Calculated properties

WC gives the (10-10) surface of TaCsTe3 (P6_3/mmc, hexagonal) (13.8 Å thick film) a density of states within about 0.2 eV of the Fermi energy of 0.398 states/eV per atom.
GGA-PBEsol predicts that the (101) surface of Co2B (I4/mcm) (4.8 Å film) has a density of states within about 0.2 eV of the Fermi energy of 1.232 states/eV per atom, a spin polarisation of the electronic states near the Fermi level of -67.77 % and a max. atomic spin moment ms of 1.137 μ_B.
GGA-PBE predicts that the (101) surface of Ta2Si (I4/mcm) (9.8 Å film) has a density of states within about 0.2 eV of the Fermi energy of 0.854 states/eV per atom.
r2SCAN meta-GGA gives the (100) surface of ordered Ta0.5Nb0.5N (Imm2, orthorhombic) (4.4 Å thick film) a density of states within about 0.2 eV of the Fermi energy of 0.814 states/eV per atom.
DFT-LDA gives SnVS3Se (Cm, monoclinic) a density of states within about 0.2 eV of the Fermi energy of 0.516 states/eV per atom, a spin polarisation of the electronic states near the Fermi level of 38.52 % and a max. atomic spin moment ms of 0.805 μ_B.
RPBE predicts that the (110) surface of L10 AuCu (P4/mmm) (10.0 Å film) (remark: doubtful) has a density of states within about 0.2 eV of the Fermi energy of 0.300 states/eV per atom.
GGA-PBEsol predicts that the (11-20) surface of PtSb2 (P-3m1) (5.9 Å film) has a density of states within about 0.2 eV of the Fermi energy of 0.550 states/eV per atom.
revPBE predicts that a (001) slab of MnB (≈8 Å thick, Mn → Co substitution at the outermost Mn sites) has a density of states within about 0.2 eV of the Fermi energy of 0.608 states/eV per atom, a spin polarisation of the electronic states near the Fermi level of 13.70 % and a max. atomic spin moment ms of 2.047 μ_B.
GGA-PBEsol gives the (001) surface of Cu (14.3 Å thick film) a density of states within about 0.2 eV of the Fermi energy of 0.284 states/eV per atom.
GGA-PBE gives the (010) surface of β-ZrSi (Cmcm) (14.8 Å film) a density of states within about 0.2 eV of the Fermi energy of 0.704 states/eV per atom.
GGA-PBE predicts that the (001) surface of bcc Fe (Im-3m) (5.7 Å film) has a density of states within about 0.2 eV of the Fermi energy of 1.365 states/eV per atom, a spin polarisation of the electronic states near the Fermi level of -66.89 % and a max. atomic spin moment ms of 2.924 μ_B.
r2SCAN meta-GGA predicts that CoMo2S4 (C2/m, monoclinic) has a density of states within about 0.2 eV of the Fermi energy of 0.395 states/eV per atom.
As measured, VMn2Al (Fm-3m) has an ordered moment of 1.5 μB (for Mn, give or take 0.3, by neutron diffraction). GGA-PBEsol gives Heusler VMn2Al (Fm-3m) (remark: doubtful) a density of states within about 0.2 eV of the Fermi energy of 0.716 states/eV per atom, a Fermi-surface average of vF of 2.227 10⁵ m/s, a spin polarisation of the electronic states near the Fermi level of -91.20 % and a max. atomic spin moment ms of 1.288 μ_B.
GGA-PBEsol predicts that a (001) slab of FeB (≈7 Å thick, B → Al substitution at the outermost B sites) has a density of states within about 0.2 eV of the Fermi energy of 0.672 states/eV per atom, a spin polarisation of the electronic states near the Fermi level of -41.84 % and a max. atomic spin moment ms of 1.680 μ_B.
DFT-LDA gives beta-tin Si a density of states within about 0.2 eV of the Fermi energy of 0.358 states/eV per atom and a Fermi-surface average of vF of 12.48 10⁵ m/s.
GGA-PBE gives the (110) surface of CsCl-type RhMg (4.4 Å thick film) a density of states within about 0.2 eV of the Fermi energy of 1.595 states/eV per atom.
GGA-PBEsol predicts that the (001) surface of FeSb2 (Pnnm, orthorhombic) (4.7 Å thick film) has a density of states within about 0.2 eV of the Fermi energy of 0.744 states/eV per atom, a spin polarisation of the electronic states near the Fermi level of -47.83 % and a max. atomic spin moment ms of 1.934 μ_B.
GGA-PBE predicts that the (010) surface of ZrHfN (Cmmm, orthorhombic) (7.7 Å thick film) has a density of states within about 0.2 eV of the Fermi energy of 0.742 states/eV per atom.
r2SCAN meta-GGA predicts that the (10-10) surface of TaZr2C3 (P-3m1, trigonal) (8.4 Å thick film) has a density of states within about 0.2 eV of the Fermi energy of 0.319 states/eV per atom.
GGA-PBEsol predicts that a (110) slab of FeTi (≈8 Å thick, Fe → Co substitution at the outermost Fe sites) has a density of states within about 0.2 eV of the Fermi energy of 0.534 states/eV per atom.
GGA-PBE gives the (11-20) surface of ordered W0.5Mo0.5N (P3m1, trigonal) (5.6 Å thick film) a density of states within about 0.2 eV of the Fermi energy of 0.540 states/eV per atom.
PBE+D3(BJ) gives the (110) surface of CuTe (Fm-3m, cubic) (9.5 Å thick film) a density of states within about 0.2 eV of the Fermi energy of 0.480 states/eV per atom.
revPBE predicts that a (0001) slab of VSi2 (≈8 Å thick, V → W substitution at the outermost V sites) has a density of states within about 0.2 eV of the Fermi energy of 0.545 states/eV per atom.
GGA-PBE gives the (11-20) surface of CaGaAl2As (P3m1) (6.3 Å film) a density of states within about 0.2 eV of the Fermi energy of 0.411 states/eV per atom.